Computed values

## NbLaS4 (I41/a, No. 88)
PBEsol results
formation enthalpy: -1.34 eV atom⁻¹

## GeSiC3 (R-3m, No. 166)
rVV10 results
calculated energy gap: 0.27 eV

## AlPdNb (P63/mmc, No. 194), cell parameters taken from NbPdGa
r2SCAN results
ρλ figure of merit for c-axis transport: 5.397 10⁻¹⁶ Ω m²

## AlB7N8 (P3m1, No. 156), (0001) biaxial strain, ε = +0.5%
RS-DDH results
calculated energy gap: 5.10 eV

## MnBaO2 (Cmcm, No. 63)
r2SCAN results
net magnetization: 0.92 μB per atom

## thallium mononitrate (R3m, No. 160)
PBEsol results
static ε_r: 10.4
experiment: TlNO3 (Pnma): static permittivity 16.5 (at 400 MHz)

## MgInCu (P4/nmm)
r2SCAN results
formation enthalpy: -0.04 eV atom⁻¹

## In4SiGe3O14 (P1, No. 1)
HSE06 results
formation enthalpy: -1.85 eV atom⁻¹

## MgSrS4 (I222, No. 23)
PBEsol results
minimum optical phonon frequency ω_min at the Γ point (imaginary modes negative): 93.77 cm-1
orientationally averaged electronic relative permittivity ε_r,∞: 6.343
orientationally averaged refractive index in the long-wavelength limit: 2.518

## lithium orthophosphate (I-42m, No. 121)
PBEsol results
shear modulus (VRH average): 44.11 GPa
VRH-averaged elastic modulus E: 110.8 GPa
C11: 120.0 GPa
C12: 45.55 GPa
C13: 60.57 GPa

## Cu2SbPS8 (C2, No. 5)
PET-OMAD-S+D3(BJ) (machine-learned potential) results
volume: 21.8 Å^3/atom

## RbCsTe (F-43m, No. 216)
r2SCAN results
volume: 56.5 Å^3/atom

## AlZn2Pt3 (Cmmm, No. 65)
r2SCAN results
volume: 14.3 Å^3/atom

## AlLaBr6 (Fm-3m, No. 225)
HSE06 results
calculated direct band gap: 3.482 eV

## NbLaMg2O6 (R3, No. 146)
SevenNet-0 (machine-learned potential) results
volume: 12.5 Å^3/atom

## Ag3InAu4Sr4 (P1, No. 1)
PET-OMAD-S (machine-learned potential) results
polycrystalline transverse sound velocity: 1.408 km s⁻¹
Debye temperature from elastic wave velocities: 162.3 K

## SiSO (I212121, No. 24)
PBEsol results
remark: doubtful: the cell and its end members may not have kept one structure
ΔH_mix relative to SiS2 (I-42d) and SiO2 (I-42d): 98.98 meV/atom

## Pd2SrBaSi2Ge4 (Amm2, No. 38)
PBEsol results
bulk modulus B_0: 86 GPa

## Pt5Pd3B4 (Cm, No. 8)
optPBE-vdW results
density of states within about 0.4 eV of the Fermi energy: 0.276 states/eV per atom
ΔH_mix relative to Pd2B (Pnnm) and Pt2B (Pnnm): -23.08 meV/atom

## CuAgPtHf (I-4m2, No. 119), cell parameters taken from HfPtPdCu
PBEsol results
resistivity ρ at 300 K: 26.0 micro-ohm cm

## BeK2O2 (I4/mmm, No. 139)
LDA results
volume: 16.8 Å^3/atom

## Al5B2P2N5 (R3m, No. 160)
mBEEF results
density of states within about 0.4 eV of the Fermi energy: 0.092 states/eV per atom

## Sr2CrNbO6 (C2/m), at 4 GPa
MACE-MPA-0 (machine-learned potential) results
remark: not the ground state; without LO-TO splitting
highest phonon wavenumber at q = 0 (without LO–TO splitting): 816 cm-1

## TiGe3C4 (P3m1, No. 156), cell parameters taken from TiSi3C4
LC-ωPBE results
calculated direct band gap: 6.908 eV

## WLiRbO4 (I-4, No. 82), -3.6% [001] uniaxial strain, lateral dimensions fixed
HSE06 results
minimum optical phonon frequency ω_min at the Γ point (imaginary modes negative): 78.23 cm-1

## Cd8S6SeTe (R3m, No. 160), +2% strain applied along the [0001] axis
Stillinger-Weber (force field) results
strain-induced change in total energy: 3.177 meV/atom
tension-positive uniaxial stress: 1.945 GPa

## CdLiKO2 (P3m1, No. 156)
MS-PBEl results
calculated energy gap: 1.54 eV

## YMg2Si2 (P4/mmm, No. 123), +1.6% biaxial strain in (001), no Poisson relaxation
PET-OMAD-S (machine-learned potential) results
minimum optical phonon frequency ω_min at the Γ point (imaginary modes negative): 132.2 cm-1

## α-stannous sulfide (Pnma, No. 62), under 4.5 GPa
r2SCAN results
shear modulus (VRH average): 30.13 GPa
VRH-averaged elastic modulus E: 76.35 GPa
isotropic Poisson ratio (VRH): 0.267
v_L (polycrystal): 4.143 km s⁻¹
polycrystalline transverse sound velocity: 2.335 km s⁻¹
experiment: SnS (Pnma) at ambient pressure: shear modulus 14.5 GPa (ultrasonic pulse echo), Young's modulus 39.6 GPa (ultrasonic pulse echo), Poisson's ratio 0.37 (ultrasonic pulse echo), longitudinal speed of sound 3715 m/s (ultrasonic pulse echo), transverse speed of sound 1701 m/s (ultrasonic pulse echo)

## B1 lead monotelluride, +3.6% [111] uniaxial strain, lateral dimensions fixed
PBEsol results
remark: without LO-TO splitting
highest phonon wavenumber at q = 0 (without LO–TO splitting): 33 cm-1
experiment: unstrained PbTe (rock salt, Fm-3m): highest zone-centre phonon 18 cm⁻¹ (5 K, optical spectroscopy)

## InAl3N2P2 (P3m1)
r2SCAN results
cell parameter a: 3.517 Å
unit-cell edge length c: 12.04 Å
density ρ: 3.678 g cm⁻³
average nearest-neighbor distance: 2.106 Å

## InTl2ScCl6 (R3, No. 146), -3% strain applied along the [1-100] axis
LDA results
calculated direct band gap: 2.530 eV